{"formula": "Mn2SbBi", "sg": "P-6m2", "xc": "GGA-PBE", "DOS near EF (about ±0.2 eV) [states/eV per atom]": 0.538, "average Fermi velocity [10⁵ m/s]": 4.959, "spin polarization near EF [%]": 0.78, "largest local magnetic moment (spin contribution) [Bohr magnetons]": 3.419}
{"formula": "PtPb3S8", "sg": "R-3m", "xc": "GGA-PBE", "G_Hill [GPa]": 18.20, "Young's modulus (Voigt–Reuss–Hill average) [GPa]": 45.48, "elastic stiffness c11 [GPa]": 51.12, "elastic stiffness c12 [GPa]": 15.30, "elastic stiffness c13 [GPa]": 16.95}
{"formula": "NbTaO5", "sg": "Pm", "case": "-1% uniaxial strain along [100]", "xc": "rev-vdW-DF2", "remark": "doubtful", "electron effective mass [m₀]": 0.53}
{"formula": "ZrSn2GeO8", "sg": "Pmm2", "xc": "GGA-PBE", "remark": "doubtful", "harmonic mean of the directional hole effective masses [m₀]": 1.805}
{"formula": "sodium iodide (NaI)", "sg": "I41/amd", "xc": "r2SCAN+D4", "cell volume per atom [Å^3/atom]": 37.1, "measured": "NaI (Fm-3m): volume = 33.90 Å³/atom (diffraction)"}
{"formula": "CoMnF4", "sg": "Cmm2", "case": "+1.6% uniaxial strain along [010]", "xc": "MACE-MPA-0 (machine-learned potential)", "cell volume per atom [Å^3/atom]": 13.5}
{"formula": "Sn4Si4C5Ge3", "sg": "Pm", "case": "-2.25% biaxial strain in the (100) plane, other dimensions held", "xc": "DFT-LDA", "calculated Eg [eV]": 0.00}
{"formula": "Al2InSbAs2", "sg": "Imm2", "xc": "PET-OMat-S (machine-learned potential)", "G_Hill [GPa]": 28.34, "Young's modulus (Voigt–Reuss–Hill average) [GPa]": 72.43, "Poisson's ratio (Voigt–Reuss–Hill average)": 0.278, "hardness (Vickers, empirical estimate) [GPa]": 4.280, "longitudinal sound velocity vl (polycrystalline) [km/s]": 4.559, "transverse sound velocity vt of the polycrystalline aggregate [km/s]": 2.529}